Computed values

compound  symmetry  system  method  remark  V/N [Å³/atom]  measured
1T-NbS2  -  uniaxial [1-100] strain of -1.2%  r2SCAN+D3(BJ)  -  19.0  -
C28H16N2  C2/c  at 1.5 GPa  vdW-DF2  -  9.6  C28H16N2 (C2/c) at ambient pressure: volume 10.38 Å³/atom (190 K, diffraction)
Ni3Ag3Sn2  P4mm  -3.6% biaxial strain in the (001) plane  PBEsol  -  15.0  -
MgMn2O6Pb  R3  -  MACE-MPA-0 (machine-learned potential)  doubtful: this method may have relaxed the cell to another structure than the given one  11.5  -
Rb2Ge2PAs  P3m1  -  SOGGA11  -  29.4  -
CoGa3Ge2Sc3  P-62m  uniaxial [1-100] strain of -1.5%  PET-MAD-S 1.6 (machine-learned potential)  -  16.5  -
MgS4Te2Zn5  R3  -  LDA  -  21.7  -
BaGa  P-1  -  HISS  -  33.8  -
Cs5F4H  C2/m  -  PBEsol  -  26.9  -
CdHgO6Zn4  P3m1  -  r2SCAN  -  13.3  -
LiNbO3-type O3SnZn  -  uniaxial [1-100] strain of +2.4%  PBEsol  -  11.4  -
Ag2InSn4  C2/m  -  HSE06  -  25.2  -
Ti8Cr  I4/mmm  -  r2SCAN+rVV10  -  16.4  -
Ca2TiO4  P4122  +0.5% uniaxial strain along [001]  HSE06  -  13.6  -
HgIn2Se4  I-4  -  PBEsol+D3  -  27.3  volume 28.00 Å³/atom (diffraction)
AgGa2PSe2  I-4m2  -  PBEsol  -  22.9  -
rock-salt NpTe  -  -  HSE06  -  30.3  -
Hf4Fe3Rh  P4/mmm  -  PBEsol  -  15.4  -
AlCuTa  Imma  -  HISS  -  14.4  -
InZr5  Cmmm  -  MACE-MPA-0 (machine-learned potential)  -  22.6  -
Mg2O8V3  C2/m  -  MACE-MPA-0 (machine-learned potential)  -  11.1  -
B8 BaO  -  -  PBEsol  -  19.9  -
anatase TiO2  I41/amd  -2% biaxial strain in the (001) plane  PBEsol+U  -  11.5  unstrained TiO2 (I41/amd): volume 11.37 Å³/atom (298 K, diffraction)
BaGe2PbRu  I4mm  -  SevenNet-l3i5 (machine-learned potential)  -  24.7  -
Al4CoGe2Sc2  I4/mmm  -1.2% (100) biaxial strain  PBEsol  -  16.3  -
In3Os  P42/mnm  -  SevenNet-0 (machine-learned potential)  -  23.2  -
C20H18F2N2O4  P-1  at a pressure of 0.5 GPa  rVV10  -  8.5  -
FrRb2TaTe4  I-42m  -  PET-MAD-S 1.6 (machine-learned potential)  -  45.9  -
Ti3Al  P63/mmc  -1.2% biaxial strain in the (10-10) plane  HISS  -  16.1  unstrained Ti3Al (P63/mmc): volume 16.72 Å³/atom (300 K, diffraction)
C26H10F4S4  P21/c  at a pressure of 2 GPa  r2SCAN+D3(BJ)  -  10.2  C26H10F4S4 (P21/c) at ambient pressure: volume 11.46 Å³/atom (113 K, diffraction)
S5Se2TeZr4  Cm  -  r2SCAN+rVV10  -  25.0  -
AuBa2NiSb2  P-6m2  -  GAM  -  32.0  -